Formula  Symmetry  Case  Method  Remark  E_vac − E_CBM (semilocal DFT) [eV]  Semi-local DFT ionization potential (IP) [eV]  observed
chalcopyrite ZnSnP₂(110) surface  -  -  r2SCAN+rVV10  about 0.4 eV less on a face of like energy  4.08  5.36  ZnSnP2 (I-42d): ionisation energy = 5.2 eV; ZnSnP2 (chalcopyrite, I-42d): electron affinity = 4.25 eV
β-Zr₂O(PO₄)₂(100) surface  -  -  r2SCAN+rVV10  -  3.27  8.17  -
yavapaiite-type BaGe(PO₄)₂(112̄) surface  -  -  r2SCAN+rVV10  -  2.79  8.16  -
AgOF(001) surface  Immm, No. 71  -  r2SCAN+rVV10  -  5.01  5.68  -
olivine MgNiSiO₄(100) surface  -  -  r2SCAN+U+rVV10  -  1.70  6.10  -
SnSi₂O₆(110) surface  C2/c, No. 15  -  r2SCAN+rVV10  about 1.2 eV more on a face of like energy  3.65  7.76  -
calcium ferrite-type CaAl₂O₄(101) surface  Pnma, No. 62  -  r²SCAN  about 3.9 eV less on a face of like energy  2.28  7.75  -
Sc2Te5O13  P-1  (001) surface  r2SCAN+rVV10  -  2.14  5.41  -